Calculated properties

Formula, Symmetry, Case, Functional, Remark, Result, experiment
monoclinic MgZn₅SSe₅, "Cm, no. 8", -, N12, doubtful, hole mass (harmonic mean over directions) 0.463 m_e, -
cubic LiTiPdTl, "F-43m, no. 216", -, BEEF-vdW, -, volume 16.9 Å³/atom, -
hexagonal Hf₂N₂Te, "P6₃/mmc, no. 194", -, r²SCAN+rVV10, -, density of states within about 0.2 eV of the Fermi level 0.074 states/eV per atom, -
monoclinic CaBiSbF₈, "Cm, no. 8", -, LDA, -, hole mass (harmonic mean over directions) 2.117 m_e, -
cubic MgTiRuIr, "F-43m, no. 216", -, HSE06, -, density of states within about 0.2 eV of the Fermi level 0.485 states/eV per atom; mean Fermi velocity 6.149 10⁵ m/s; shear modulus (Hill average) 97.68 GPa; Young's modulus (Hill average) 253.0 GPa; elastic constant C11 346.5 GPa; elastic constant C12 135.4 GPa, -
orthorhombic YPd, "Cmcm, no. 63", +2.4% strain applied along the [010] axis, OFR2, doubtful, energy relative to the unstrained cell 3.333 meV/atom, -
D0c Pt₃Al, -, -, HSE06, -, formation energy -0.85 eV/atom, "Pt3Al (P4/mbm): formation enthalpy -280 kJ/mol, or -0.7255 eV/atom (quoted from the de Boer 1988 and Pretorius 1991 compilations)"
Ti4GaSn, P-6m2, -, r2SCAN, -, formation energy -0.40 eV/atom, -
tetragonal SrCuO₂, -, +1.5% strain applied along the [100] axis, HSEsol, -, calculated band gap 0.00 eV, "SrCuO2 (Cmcm): optical gap 1.42 eV (roughly, for light polarised along the Cu–O chains, at 300 K, by optical absorption and photoreflectance, on a single crystal)"
SnSi3, R3m, -, HSE06, -, volume 23.5 Å³/atom, -
NiAl4, I4/mmm, -, PBEsol, -, density of states within about 0.2 eV of the Fermi level 0.326 states/eV per atom, -
orthorhombic La₂Pd₂Si, "Immm, no. 71", -, PET-OMAD-S (machine-learned potential), -, shear modulus (Hill average) 21.34 GPa; Young's modulus (Hill average) 59.49 GPa; Poisson's ratio (Hill average) 0.394; longitudinal speed of sound in a polycrystal 3.903 km/s; transverse speed of sound in a polycrystal 1.634 km/s; elastic Debye temperature 197.7 K, -
tetragonal Hf₂ZrAg, "P4/mmm, no. 123", with the lattice vectors of Hf₂NbAg, PBEsol, -, "density of states within about 0.2 eV of the Fermi level 1.203 states/eV per atom; mean Fermi velocity 3.452 10⁵ m/s; Drude plasma energy (mean over directions) 5.238 eV; Drude plasma energy (in the basal plane) 5.615 eV; Drude plasma energy (along c) 4.387 eV; resistivity times mean free path, ρλ (mean over directions) 7.720 10⁻¹⁶ Ω m²", -
monoclinic Sn₂Te₂S, "C2/m, no. 12", -, r²SCAN+rVV10, -, volume 28.7 Å³/atom, -
BaSr2Mg6N6, P-31m, -, vdW-DF-cx, -, mean electron effective mass 0.50 m_e, -
rhombohedral NbMo₂C₂, "R-3m, no. 166", -, PET-OMAD-S (machine-learned potential), -, elastic constant C44 25.44 GPa; Poisson's ratio (Hill average) 0.388; longitudinal speed of sound in a polycrystal 6.309 km/s; transverse speed of sound in a polycrystal 2.695 km/s; elastic Debye temperature 398.5 K, -
tetragonal BaZnGa, "P4/nmm, no. 129", -, MACE-MPA-0 (machine-learned potential), -, bulk modulus 20 GPa, -
TiSTe, P63mc, -, r²SCAN+rVV10, -, lowest optical phonon at the zone centre (negative if imaginary) 24.16 cm⁻¹, -
orthorhombic ordered YTe₀.₇₅Se₁.₂₅, "Fmm2, no. 42", -, PET-MAD-S 1.6 (machine-learned potential), -, shear modulus (Hill average) 24.82 GPa; Young's modulus (Hill average) 66.71 GPa; highest zone-centre vibration of the computed cell 186.1 cm⁻¹; Poisson's ratio (Hill average) 0.344; longitudinal speed of sound in a polycrystal 4.098 km/s; transverse speed of sound in a polycrystal 1.998 km/s, -
tetragonal TaPtRhZn, "I-4m2, no. 119", -, PBEsol, -, calculated band gap 0.00 eV, -
orthorhombic Ta₃W₄Ti, "Pmm2, no. 25", -, EAM (force field), -, bulk modulus 205 GPa, -
BaRh2Sn, R-3m, -, r2SCAN, -, density of states within about 0.2 eV of the Fermi level 0.673 states/eV per atom; mean Fermi velocity 4.518 10⁵ m/s, -
tetragonal TaMoNb₄W₆, "I4/mmm, no. 139", -, r2SCAN, -, density of states within about 0.4 eV of the Fermi level 0.569 states/eV per atom; highest zone-centre vibration of the computed cell 256.4 cm⁻¹; energy of mixing from TaNb2W3 and MoNb2W3 in the P4/mmm structure -0.426 meV/atom, -
trigonal HfReS₂Te₂, "P3m1, no. 156", -, HSE06, -, density of states within about 0.2 eV of the Fermi level 0.330 states/eV per atom, -
Bi4Se4IBr3, Cm, -, PET-OMat-S+D3(BJ) (machine-learned potential), -, volume 32.3 Å³/atom, -
hexagonal KLuO₂, "P6₃/mmc, no. 194", -, optPBE-vdW, -, bulk modulus 91 GPa, -
Ba4AsSe2Br, P2/m, on the lattice of Ba4AsSe2Cl, PBEsol, -, calculated band gap 0.29 eV, -
orthorhombic Na₂LiTlI₄, "Cmmm, no. 65", biaxially strained by +1% in the (010) plane, r2SCAN, -, static dielectric constant 15.7, -
Sn3GeSi6, R3m, +1.12% shear strain between [0001] and [11-20], HSE06, -, calculated band gap 0.43 eV, -
tetragonal HfPd₅Al, "P4/mmm, no. 123", -, PBEsol, -, phonon-limited resistivity at 300 K 6.3 μΩ cm, -
tetragonal FeAsSiO, "P4mm, no. 99", -, r2SCAN, not the ground state, volume 17.3 Å³/atom, -
rhombohedral Ag₃AuS₂, "R32, no. 155", -, PBEsol, -, hole mass (harmonic mean over directions) 0.824 m_e; shear modulus (Hill average) 5.97 GPa; Young's modulus (Hill average) 17.31 GPa; elastic constant C11 81.35 GPa; elastic constant C12 64.02 GPa, -